A (221)-oriented surface of ZnIn3N4 [#215] was studied in r2SCAN+rVV10, where its surface formation energy equals 1.6 J m⁻².
Within r2SCAN meta-GGA, NaSrCa2Nb4O12 [#59] is found to have a net magnetization of 0.0 μB per atom.
Co4Cr2O9 [P-3c1] was studied in r2SCAN meta-GGA, where its calculated band gap equals 1.4 eV.
Ti3TaFe2NiIrAs4 [#25] was studied in r2SCAN meta-GGA, where its E_f equals -0.7 eV per atom.
Within r2SCAN meta-GGA, KCu3AuTe2 [#129] is found to have a r2SCAN resistivity of a square wire of width 8 nm at room temperature of 40.2 μΩ cm.
wurtzite CdS [P63mc] was studied in a photodiode's simulation (drift-diffusion, with HSE06's gap and AMSET on r2SCAN's bands), where its quantum efficiency at a wavelength of 355 nm equals 100 %.
Ag2Al [#63] was studied in r2SCAN+rVV10, where its density equals 8.28 g/cc, its formation energy with respect to competing phases equals 5 meV/atom, its cohesion energy equals 3.41 eV per atom and its DOS(E_F) equals 0.26 per eV per atom. Experimentally, Ag2Al (Mg type (hP2), P63/mmc) has a density of 8.12 g/cm³.
Li2CuSb [#216] was studied in r2SCAN+rVV10, where its incompressibility equals 59 GPa.
Within r2SCAN meta-GGA, Mo4Ga3Al17 [#150] is found to have a net magnetization of 0.0 μB per atom.
FeZn3 [Pmmn] was studied in r2SCAN meta-GGA, where its mean atomic volume equals 13 Å³/atom.
Ba16GeO17 [#11] was studied in r2SCAN+rVV10 with independent particles and HSE06's gap, where absorption reaches 1 per μm (remark: 0.43 eV above the gap), where its E(α = 1 μm⁻¹) equals 1.87 eV.
Be5Al6O14 [#4] was studied in r2SCAN meta-GGA, where its net magnetization equals 0.0 μB per atom.
CuGa3As2Te2 [#115] was studied in HSE06 hybrid DFT, where its calculated smallest direct gap equals 0.93 eV.
Within strained cells' levels (r2SCAN, without spin-orbit coupling), Ba3GaN3 [Pnma] (temperature: 900, bands: hse06, carriers: electrons, doping: 19) is found to have an electron DP constant of 2.4 eV.
SrMgMo4O14 [#2] was studied in r2SCAN meta-GGA, where its net magnetization equals 0.0 μB per atom.
Within HSE06 hybrid DFT, In5Ta5O4(CN2)F20 [#6] (spin polarisation off) is found to have a calculated smallest direct gap of 4.26 eV and a density of 4.35 g/cc.
Within r2SCAN meta-GGA, GaAl3 [#221] is found to have an E_f of 0.1 eV per atom.
CaAlGeN3 [Cc] was studied in r2SCAN+rVV10, where its pressure coefficient of the mean refractive index equals -2.21 10⁻³ per GPa, its largest stress-optical coefficient equals 5.60 per TPa, its max. AOFM for longitudinal acoustic waves equals 1.62 10⁻¹⁵ s³/kg and its highest value of the Brillouin figure n⁷p²/(ρv) equals 23.0 10⁻⁹ m² s/kg.
TiTaRe2 [#123] was studied in r2SCAN meta-GGA, where its E_f equals -0.5 eV per atom.
CoCu5AgBe3 [#99] (spin-orbit: if heavy) was studied in isotropic Eliashberg theory in r2SCAN, where its T_c from the isotropic Eliashberg equations using r2SCAN with any SOC correction applied equals 0.0 K.
Ge3NbN5 [#164] was studied in r2SCAN meta-GGA, where its density equals 5.70 g/cc, its formation energy with respect to competing phases equals 92 meV/atom, its cohesion energy equals 5.01 eV per atom and its DOS(E_F) equals 0.16 per eV per atom.
Within r2SCAN+rVV10, LiAlGe6 [#2] is found to have an incompressibility of 67 GPa.
Within r2SCAN meta-GGA, rhombohedral LaAlO3 (temperature: 300) is found to have a phonon thermal conductivity κ_ph in the direction where it is highest, from the Boltzmann equation with r2SCAN at room temperature of 11.48 W/m-K, a directionally averaged lattice thermal conductivity κ_l at room temperature for a monoisotopic composition (Peierls–Boltzmann equation, r2SCAN) of 10.17 W/m-K, a four-phonon contribution to the total scattering rate of heat-carrying phonons at room temperature (BTE, r2SCAN) of 9.7 %, a Λ at κ_cum/κ_L = 0.5 (r2SCAN phonon BTE, 300 K) of 4.2 nm, a BTE-calculated LTC along the a axis at room temperature using r2SCAN of 9.49 W/m-K and a component of the lattice thermal conductivity tensor along b at room temperature (DFT-r2SCAN, BTE) of 9.49 W/m-K. Experimentally, LaAlO3 (R-3c) has a thermal conductivity of 11.5 W/(m K) (295 K, dc heated bar).
Within DFT (PBEsol), ZrCoP [#62] is found to have an E_f of -1.3 eV per atom.